Calculated properties

Ruddlesden-Popper Sr3Fe2O6 in I4/mmm, (101) surface, 11.2 Å film; r²SCAN (remark: not the ground state); N(E) within ~0.2 eV of E_F: 0.150 states/eV per atom; spin polarization ratio near the Fermi energy: -38.53 %; largest single-site spin moment (m_max): 3.782 μB
alpha-trisilicon tetranitride in P31c, trigonal, Zn incorporated on the Si sublattice (site 1 of 2), 1 out of 12; r²SCAN; substitutional energy: 6.62 eV
monoclinic WO2 (tungsten(IV) oxide) in P21/c, monoclinic; r²SCAN; a-axis length: 4.810 Å; b: 4.533 Å; lattice parameter c: 5.730 Å; ρ: 11.91 g cm⁻³; average nearest-neighbor distance: 2.033 Å; average nearest-neighbor distance around W (CN = 7): 2.078 Å [experiment: a = 5.557, b = 4.899 Å (single crystal, 104 K, synchrotron single-crystal X-ray diffraction, on the paper's own axes), density = 10.8 g/cm³]
monoclinic BaCd2Cs2O4 (010) surface in C2/m, monoclinic, film thickness 7.9 Å; SCAN+rVV10; ionisation energy: 3.65 eV
Ca3Pt2In3 in P-62m; r²SCAN+SOC; E_form: -0.73 eV per atom
cubic Br6CsKU in F-43m, cubic; GGA-PBEsol; magnetic moment: 0.22 Bohr magnetons per atom
monoclinic In2O7Ti2 in C2/m, monoclinic; HSE; E_form: -2.53 eV per atom
tetragonal Pb6SSe3Te2 in P4mm, tetragonal, neutral Te antisite on the Se site (site 1 of 3), 24-atom host supercell; HSE; average outward breathing displacement of the defect's nearest neighbours: 0.027 Å; displacement d_max of the most displaced host atom: 0.133 Å
orthorhombic Co3NiPd in Cmcm, orthorhombic; GGA-PBEsol; lowest Γ-point phonon frequency excluding acoustic modes (imaginary reported as negative): 49.34 cm⁻¹
orthorhombic Ge3Nb2Si5W2 in Pmm2, orthorhombic, Bi incorporated on the Ge sublattice (site 2 of 3), 1 out of 6; r²SCAN; a-axis length: 4.690 Å; b: 4.694 Å; lattice parameter c: 8.194 Å; mean distance between the dopant and its 10 nearest neighbours: 2.798 Å; volumetric strain based on volume per atom: 3.117 %
tetragonal Al3CoNi3Pt in P4mm, tetragonal, neutral Co vacancy, 32-atom host supercell; r²SCAN+rVV10; N(E) within ~0.4 eV of E_F: 0.677 states/eV per atom
BaPdAs in P-6m2, (11-20) surface, 10.8 Å film; TM; N(E) within ~0.2 eV of E_F: 0.784 states/eV per atom
monoclinic Pb3Se2Sn2Te3 (110) surface in C2/m, monoclinic, film thickness 8.3 Å; rSCAN; computed band gap: 0.95 eV
AgCoCl3 in Cmc21, sheet, 1 layer; r²SCAN+rVV10 (remark: not the ground state); electron affinity: 5.19 eV
tetragonal MnAl (manganese aluminum) in P4/mmm, tetragonal, Bi incorporated on the Mn sublattice, with 6.25% bismuth; GGA-PBEsol; a-axis length: 2.724 Å; lattice parameter c: 3.597 Å; mean distance between the dopant and its 12 nearest neighbours: 2.786 Å; volumetric strain based on volume per atom: 4.789 %
orthorhombic B4C2Rh4UY in Cmmm, orthorhombic; HSE; magnetic moment: 0.17 Bohr magnetons per atom